First-principles data

Hf6P2TiZr in P4/mmm by PBEsol+DMFT => largest lasting moment of a d shell in the paramagnet 0.477 μB, largest instantaneous moment of a d shell 1.688 μB, mass enhancement of the quasiparticles 1.127
GePt6Si2 in Cmcm by r2SCAN => volume 15.9 Å³ per atom
CdHg3STe3 in Amm2 by N12 => formation energy -0.16 eV per atom
MnO4Rh in P21 by r2SCAN+D3(BJ) (remark: doubtful) => formation energy -1.32 eV per atom
Cs2NaScCl6 double perovskite in Fm-3m, +1% biaxial strain in the (001) plane by HSE06 => volume 30.2 Å³ per atom
B2C2La3O2 in C2/m by PBEsol => density of states within about 0.2 eV of the Fermi level 0.292 states/eV per atom
NbSiV2 in Ama2, +0.5% equibiaxial strain in (100) by PET-MAD-S 1.6 (machine-learned potential) => volume 14.1 Å³ per atom
CoF5Lu in C2/c by HSE06 => largest spin moment on one atom 2.788 μB
PtRu2W in Amm2 by mBEEF => volume 14.1 Å³ per atom
Al2Ca3Tl4 in C2/m by PBEsol => density 7.169 g/cm³, mean distance to the nearest neighbour 2.919 Å, lattice constant a 11.38 Å, lattice constant b 4.873 Å, lattice constant c 9.239 Å, β of the conventional cell 116.2 °
MgHg3S2Se2 in R3m by PBEsol+D3(BJ) => shear modulus (Hill average) 10.03 GPa, Young's modulus (Hill average) 28.50 GPa, elastic constant C11 78.98 GPa, elastic constant C12 53.87 GPa, elastic constant C13 47.92 GPa, elastic constant C33 81.83 GPa
PdCo3SiGe3 in Cm, -1.6% biaxial strain in the (100) plane by r2SCAN+rVV10 => volume 13.2 Å³ per atom
Ag4Sn3Se8 in R-3m, -2.4% biaxial strain in the (11-20) plane, other dimensions held by MACE-MPA-0 (machine-learned potential) => energy relative to the unstrained cell 8.631 meV/atom, mean in-plane stress, positive in tension -3.054 GPa
C4Cl3CoO4Pb in R3 by LDA+U (remark: without LO-TO splitting) => highest zone-center phonon 2119 cm⁻¹
Al2W in P6422 by HSE06 => density of states within about 0.2 eV of the Fermi level 0.551 states/eV per atom
NbPt3S8 in P-3m1, +2.4% equibiaxial strain in (0001) by r2SCAN+rVV10 => density of states within about 0.4 eV of the Fermi level 0.217 states/eV per atom
Ge2Te4Ti in C2/m by PBEsol => volume 26.8 Å³ per atom
CdHgS6Zn4 in P3m1 by HSE06 => calculated smallest direct gap 1.784 eV, hole mass (harmonic mean over directions) 0.599 m_e
Fe5Sn in C2/m, FM by r2SCAN => volume 13.1 Å³ per atom
KLaO6Ru2 in C2/m by PBEsol => volume 16.7 Å³ per atom
ScS (scandium monosulfide) in P63/mmc by r2SCAN+rVV10 => elastic Debye temperature 560.6 K
FeInIr2 in Fm-3m by vdW-DF-C09 => magnetic moment 1.07 μB per atom
Pb2SeTe in Imma by HSE06 => volume 32.0 Å³ per atom
GaPdY in P-62m, -0.8% equibiaxial strain in (0001) by r2SCAN (remark: doubtful) => density of states within about 0.2 eV of the Fermi level 0.637 states/eV per atom, energy relative to the unstrained cell 1.081 meV/atom
Si2H2Cl4 in P21/c by BLYP+D3(BJ) (remark: without LO-TO splitting) => highest zone-center phonon 2241 cm⁻¹
LaPO4 (lanthanum phosphate) in I41/a by SOGGA11-X => calculated band gap 9.25 eV; vs measured: LaPO4 (P21/c): band gap 8.7 eV
Zr3TaSn2 in P-3m1 by PET-OMAD-S (machine-learned potential) => volume 20.6 Å³ per atom
L12 Ir3Ti in Pm-3m, external pressure of 4 GPa by PET-OMat-S (machine-learned potential) => volume 14.4 Å³ per atom; vs measured: Ir3Ti (Pm-3m) at ambient pressure: volume 14.21 Å³/atom (diffraction)
Al3S2SbSe in Cm by rev-vdW-DF2 => volume 21.8 Å³ per atom
AlMnRh2 in P4/mmm by HSE06 => density of states within about 0.2 eV of the Fermi level 0.248 states/eV per atom, spin polarisation near the Fermi level 3.00 %, largest spin moment on one atom 4.241 μB
Ge3Se5Sn3Te in P4mm, +0.8% equibiaxial strain in (001) by r2SCAN => calculated band gap 0.36 eV
Ga6OS2Se6 in Imm2, in the Al6S2OSe6 lattice by r2SCAN => calculated band gap 2.13 eV